DFT results

trigonal Cs2LiRhCl6 in P-3m1
functional: vdW-DF3-opt2
remark: without LO-TO splitting
highest zone-center phonon: 349 cm-1

K2AgSb in Cmcm, -1.5% uniaxial strain along [100]
functional: WC
volume: 32.7 Å³/atom
experimental value: unstrained K2AgSb (C2221): volume 33.97 Å³/atom (diffraction)